{"compound": "Cu3NbSe2S2", "space_group": "Cmm2", "system": "+1% biaxial strain in the (001) plane", "method": "HSE06", "calculated VBM–CBM gap [eV]": 2.35}
{"compound": "3R-CuGaO2", "method": "AM05", "B0 [GPa]": 162, "experiment": "bulk modulus 202 GPa (delafossite, powder)"}